[r2SCAN, without spin-orbit coupling, averaged at 300 K] Ca3SbN (P63/mmc): average hole effective mass = 0.34 m_e
[r²SCAN] filled skutterudite ThRu4P12: formation enthalpy = -0.78 eV atom⁻¹
[r²SCAN] Ni2AlSi (P4/mmm, #123): ρ(300 K) for 8 nm × 8 nm wire from r2SCAN = 19.3 micro-ohm cm
[r²SCAN] Co2Ni2BeB4 (Immm, #71): compression modulus = 205 GPa
[r²SCAN] KBaVO4 (Pnma, #62): total magnetic moment per atom = 0.00 μB per atom
[r2SCAN+rVV10] PbI2 (Fm-3m): density = 6.31 g/cm^3, energy above the lowest-energy combination of other phases = 113 meV per atom, cohesive energy (E_coh) = 2.62 eV atom⁻¹ [experiment: PbI2 (P-3m1): cohesive energy = 1.97 eV per atom; PbI2 (hexagonal, layered, P-3m1): density = 6.2 g/cm³]
[r2SCAN with independent particles and HSE06's gap] NaCuZrSe3 (Pnma, #62): theoretical maximum solar cell efficiency for a film 50 nm thick = 8.9 %
[r²SCAN] CsCu4S3 (P4/mmm, #123): unscreened plasma frequency ω_p from the r²SCAN functional = 2.01 eV, ρ(300 K) for 8 nm × 8 nm wire from r2SCAN = 91.1 micro-ohm cm, r2SCAN electron-phonon resistivity at 77 K in the Ziman approximation = 19.58 micro-ohm cm, r2SCAN relative temperature coefficient of the electron-phonon resistivity, d(ln ρ)/dT, at room temperature = 0.35 % per K, Drude relaxation time at room temperature = 12.1 fs, ρ_max/ρ_min over crystal directions in r2SCAN = 17.30
[HSE] Na2Te2 (sodium ditelluride) (Pbam, #55): computed minimum direct band gap = 0.78 eV
[r²SCAN] NaP5 (P2_1/m, #11): optical dielectric constant calculated with r2SCAN = 8.61
[GGA-PBEsol] TiNiP (Pnma, #62): minimum plasma energy ħω_p over all directions = 1.85 eV, largest principal value of the plasma frequency tensor = 2.49 eV, rms Fermi velocity = 1.77 10⁵ m/s, resistivity–MFP product = 20.2 10⁻¹⁶ Ω m², resistivity–mean free path product along the most favorable axis = 14.7 10⁻¹⁶ Ω m², resistivity scaling figure of merit ρ_0 × λ (worst axis) = 26.9 10⁻¹⁶ Ω m²
[r²SCAN] CuAl2Te3I (Cm): optical dielectric constant calculated with r2SCAN = 6.83
[r²SCAN] CaPtIn2 (Cmcm, #63): energy width of the hyperbolic regime = 0.00 eV, metric chroma (C*) = 6, lightness L* = 76, color coordinate a* = 4, yellowness (b*) = -4, minimum ħω_p over polarizations = 3.92 eV
[r2SCAN+rVV10] UB2O6 (C2): formation enthalpy = -2.89 eV atom⁻¹ [experiment: UB2O6 (C2/c): formation enthalpy = -2543 kJ/mol (298.15 K, reaction calorimetry)]
[r²SCAN] SnF2 (stannous fluoride) (Ama2, #40): density = 4.80 g/cm^3, energy above the lowest-energy combination of other phases = 38 meV per atom, cohesive energy (E_coh) = 4.04 eV atom⁻¹ [experiment: SnF2 (C2/c): cohesive energy = 3.81 eV per atom (heats of formation); SnF2 (monoclinic, C2/c): density = 4.8749 g/cm³ (single crystal, 293 K, buoyancy)]
[r²SCAN] Sr2GeO4 (strontium orthogermanate) (I4/mmm, #139): conduction-band effective mass = 0.43 m_e
[a learned potential, which relaxed it where DFT didn't] LuZn2Ga2 (I4/mmm, #139): MLIP-optimized volume = 17.54 Å³/atom, ML-potential formation energy at its own relaxed geometry = -0.354 eV atom⁻¹, MLIP hull distance at the MLIP-optimized geometry = 58 meV per atom
[r²SCAN] LiAl7Si2N10 (Pca21) (remark: or more): hole effective mass in the heaviest direction = 50 m_e
[r²SCAN] KCuIn2S4 (I-4m2, #119): formation enthalpy = -0.89 eV atom⁻¹
[GGA-PBEsol] Pt3Ga2Al3Si (Imm2): density = 9.13 g/cm^3, density of states at the Fermi level = 0.38 per eV per atom
[HSE] anti-Ruddlesden-Popper Ca4Sb2O: formation enthalpy = -1.74 eV atom⁻¹
[HSE] BiSb3O6 (P-1): computed minimum direct band gap = 2.90 eV
[r2SCAN+rVV10] AlGeTe (R-3m): area-normalized exfoliation energy = 14.0 meV Å⁻²
[scattering in proportion to the density of states in PBEsol with spin-orbit coupling] rock-salt LaP (Fm-3m), temperature: 300, doping: 20: Seebeck coefficient at room temperature and an electron concentration of 10²⁰ cm⁻³ with a scattering rate proportional to the density of states = -50 μV/K, Seebeck coefficient at room temperature and a hole concentration of 10²⁰ cm⁻³ (scattering rate proportional to the DOS) = -32 μV/K